AgCuS [Pnma], (1 0 0) slab, 15.9 Å film by r2SCAN meta-GGA → ⟨d_NN⟩ 2.324 Å, distance between the top and bottom atomic planes of the slab 15.13 Å, closest atom–atom distance 2.234 Å
Ta4WC5, (100) film, about 14 Å thick ({211} on the underlying cubic axes) by HISS → calculated E_gap 0.00 eV
ordered HfS₀.₂Se₁.₆Te₀.₂ [Cm], 2D sheet, 1 layer by HSE06+D3 → ⟨d_NN⟩ 2.637 Å, thickness between the outermost atoms 3.446 Å, cell parameter a 6.496 Å, unit-cell edge length b 18.76 Å
Sc₂In₂S [R3̄m] by PET-MAD-S 1.6 (machine-learned potential) → mean atomic volume 22.3 Å3/atom
AgIn₂PSe₂ [I4̄m2], (1 0 0) slab, 8.4 Å film by r2SCAN meta-GGA → CBM depth below vacuum 4.58 eV
YbPb₃ [Pm3̄m], (1 1 1) slab, 11.1 Å film by BLYP (remark: doubtful) → average DOS within approximately ±0.2 eV of the Fermi level 0.416 states/eV per atom
NiFe [I4₁/amd], (0 0 1) slab, 12.4 Å film by HSE06 hybrid DFT → maximum spin magnetic moment on a single atom 3.409 Bohr magnetons
Sc₄HfAl₂ [R3̄m] by optB88-vdW → average DOS within approximately ±0.2 eV of the Fermi level 1.138 states/eV per atom
HfRhGe [P31m], neutral Ge antisite on the Hf site (Ge_Hf), 27-atom cell, from the pure elements by HSE06 hybrid DFT (remark: doubtful: it includes the strain energy of another functional's geometry) → defect formation enthalpy ΔH_f 2.95 eV
BaSrGa2Al2 [P4mm], neutral Ga vacancy (site 1 of 2), 24-atom cell, from the pure elements by rMS-RPBEl (remark: doubtful: it includes the strain energy of another functional's geometry) → defect formation enthalpy ΔH_f 1.99 eV
Lu₂Ti₂O₇ [C2/m], neutral vacancy on the O sublattice (V_O) (3-fold site), 33-atom cell, from the pure elements by DFT (PBEsol) → defect formation enthalpy ΔH_f 6.25 eV
Zr₂Ni₂GaSb [I4̄2d] by r2SCAN+rVV10 (remark: doubtful) → electron effective mass 0.65 mₑ
Nb₂V₂N₅ [Cm] by DFT (PBEsol) → mean atomic volume 10.1 Å3/atom
B-Ta₂O₅ [C2/c] by HSE06 hybrid DFT → calculated smallest valence-to-conduction band gap at the same k-point 4.840 eV [measured: Ta2O5 (Amm2): band gap = 4.0 eV (powder, diffuse reflectance)]
BaIn₃Bi [I4mm] by OFR2 (remark: doubtful: it includes the strain energy of another functional's geometry) → ΔH_f -0.39 eV atom⁻¹
ordered CdS₀.₂₅Se₀.₂₅Te₀.₅ [Amm2] by r2SCAN meta-GGA → calculated E_gap 0.94 eV
Zr₆N₅ [C2/m] by r2SCAN+D3(BJ)-ATM → average DOS within approximately ±0.4 eV of the Fermi level 0.362 states/eV per atom
ScZnSn [Pnma], neutral vacancy on the Zn sublattice (V_Zn), 24-atom cell, from the pure elements by r2SCAN+SOC (remark: doubtful: it includes the strain energy of another functional's geometry) → defect formation enthalpy ΔH_f 0.20 eV
Zr4ZnIn [C2/m] by PET-OMAD-S (machine-learned potential) → ΔH_f -0.21 eV atom⁻¹
Ca₂SnO₄ [Imma], Sn-site Ga (Ga_Sn), 1 in 4 by DFT-LDA (remark: doubtful: the moment doesn't fit the electron count, so bands are partly filled on this k-mesh) → net μ_spin per cell 0.564 Bohr magnetons, maximum spin magnetic moment on a single atom 0.076 Bohr magnetons
RhNi₃ [Pm3̄m], (1 1 1) slab, 6.2 Å film by rVV10 → net magnetic moment μ 0.81 μB per atom
NbMo₈ [I4/mmm] by BEEF-vdW → mean atomic volume 16.1 Å3/atom
NiCu₃ [R3̄m], (112̄0) slab, 6.2 Å film by SOGGA → E_vac − E_F 4.47 eV
TiNb [P4/mmm], (110) surface, 7.2 Å film by r2SCAN+SOC → γ_surf 2.17 J/m^2
Sc₆MnGa₅ [Immm], Sc-site Zr (Zr_Sc) (next to 6 Ga, 2 Mn and 6 Sc), 1 in 12 by HSE06 hybrid DFT → average DOS within approximately ±0.4 eV of the Fermi level 0.275 states/eV per atom
CdSnCl₆ [R3̄], (112̄0) slab, 9.4 Å film by optB86b-vdW → CBM depth below vacuum 6.36 eV
MgLaPt4Al2 [R-3m], Si substituting for Al, 1 in 8 by HSE06 hybrid DFT → average DOS within approximately ±0.4 eV of the Fermi level 0.314 states/eV per atom
Na₃B₂₀ [Cmmm] by r2SCAN meta-GGA → average DOS within approximately ±0.4 eV of the Fermi level 0.085 states/eV per atom
Mo3ReS7Te [Pm] by MS0 → average DOS within approximately ±0.4 eV of the Fermi level 0.281 states/eV per atom, spin polarisation near the Fermi level 8.98 %, maximum spin magnetic moment on a single atom 0.256 Bohr magnetons
Mg₂SiO₄ [P3̄m1], Si-site As (As_Si), 1 in 6 by r2SCAN meta-GGA → cell parameter a 5.948 Å, lattice parameter c 4.846 Å, average of the 4 shortest interatomic distances from the doping site 1.843 Å, change in average atomic volume 1.751 %
HfGeN₂O [Cm], N-site Si (Si_N) (next to 2 Ge and 1 Hf), 1 in 14 by r2SCAN meta-GGA → net μ_spin per cell 1 Bohr magnetons, maximum spin magnetic moment on a single atom 0.352 Bohr magnetons
wurtzite ZnS [P6₃mc], Zn-site Hf (Hf_Zn), 1 in 18 by SevenNet-l3i5 (machine-learned potential) → energy of substitution -0.36 eV